| compound | space group | case | method | cell volume per atom [Å³/atom] | experiment |
|---|---|---|---|---|---|
| ZrSiO4 | Cmmm | - | SevenNet-l3i5 (machine-learned potential) | 11 | ZrSiO4 (I41/amd): volume 10.91 Å³/atom (diffraction) |
| Hf2ZrO6 | P-3m1 | - | PBEsol | 11 | - |
| HfSn3O8 | C2/m | +0.8% (001) biaxial strain | SevenNet-l3i5 (machine-learned potential) | 13 | - |
| SnGeTe2 | R3m | - | PBE | 31 | - |